Compound  Space group  System  Theory  Remark  Result  measured
LiNbRuPb  No. 216  -  PBEsol  -  hole effective mass (harmonic mean over directions) 0.616 m0  -
Ba2OTe  P4/nmm  -  SCAN  -  hole effective mass (harmonic mean over directions) 0.748 m0  -
aluminum niobate  No. 227  -  r²SCAN  -  hole effective mass (harmonic mean over directions) 1.727 m0  -
AgAuAl2S4  No. 156  periodic 2/2 multilayer  HSE06  doubtful  hole effective mass (harmonic mean over directions) 0.907 m0  -
CsPbP  R3m  -  TASK  -  hole effective mass (harmonic mean over directions) 0.762 m0  -
BaSrSe4Te2  No. 4  periodic 2/2 multilayer  r²SCAN  -  hole effective mass (harmonic mean over directions) 0.898 m0  -
Sr2SbBr  No. 166  -  mBEEF  -  hole effective mass (harmonic mean over directions) 0.642 m0  -
LuScH2Br4  P-3m1  2 + 2 superlattice  vdW-DF-C09  -  hole effective mass (harmonic mean over directions) 1.804 m0  -
barium hydride iodide  No. 129  -  GLLB-SC  -  hole effective mass (harmonic mean over directions) 0.768 m0  -
NaInAs  C2/m  -  MS0  -  hole effective mass (harmonic mean over directions) 0.440 m0  -
Sr2MnZnO2S2  No. 156  -  TM  -  hole effective mass (harmonic mean over directions) 0.751 m0; largest single-site spin moment (m_max) 4.269 μB  -
delafossite CuAlO2  R-3m  -  AM05  doubtful  hole effective mass (harmonic mean over directions) 2.370 m0  hole mass = 0.9 m_e (delafossite 3R, single crystal, in the basal plane, 300 K, ARPES)
InGaP2  No. 65  periodic 1/1 multilayer  HSE06  -  hole effective mass (harmonic mean over directions) 0.262 m0  -
Zn2TeSe  I-42d  -  r²SCAN  -  hole effective mass (harmonic mean over directions) 0.298 m0  -
SrInSnH  No. 156  -  r²SCAN  -  hole effective mass (harmonic mean over directions) 0.093 m0  -
CsAuSeS  No. 10  periodic 4/4 multilayer  MS1  doubtful  hole effective mass (harmonic mean over directions) 1.483 m0  -
RbTlK2Cd2O4  No. 99  periodic 1/1 multilayer  r²SCAN  -  hole effective mass (harmonic mean over directions) 0.547 m0  -
Sr2La2LiCuS2Te4  No. 38  periodic 1/1 multilayer  PBEsol  -  hole effective mass (harmonic mean over directions) 0.443 m0  -
CdSiAsP  No. 24  periodic 1/1 multilayer  PBEsol  -  hole effective mass (harmonic mean over directions) 0.196 m0  -
Mg2Cd2SSe3  Cm  -  r²SCAN  -  hole effective mass (harmonic mean over directions) 0.437 m0  -
InHS  No. 2  -  r2SCAN+D3(BJ)  -  hole effective mass (harmonic mean over directions) 2.173 m0  -
KCuC2  No. 131  -  mBJ  doubtful  hole effective mass (harmonic mean over directions) 3.760 m0  -
Cu2InGaO4  No. 166  periodic 1/1 multilayer  PBEsol  doubtful  hole effective mass (harmonic mean over directions) 2.695 m0  -
BaSrS6  No. 5  periodic 1/1 multilayer  r²SCAN  -  hole effective mass (harmonic mean over directions) 0.840 m0  -